Pd2USi2 (I4/mmm), biaxially strained by +3.6% in the (001) plane, cell otherwise fixed / PBEsol (remark: doubtful: the result may have an error that comes from the set-up or the analysis) / maximum atom-resolved spin moment 2.036 Bohr magnetons; vs experimental value: unstrained Pd2USi2 (I4/mmm): ordered moment = 1.96 μB (powder, for U, 4.2 K, neutron diffraction)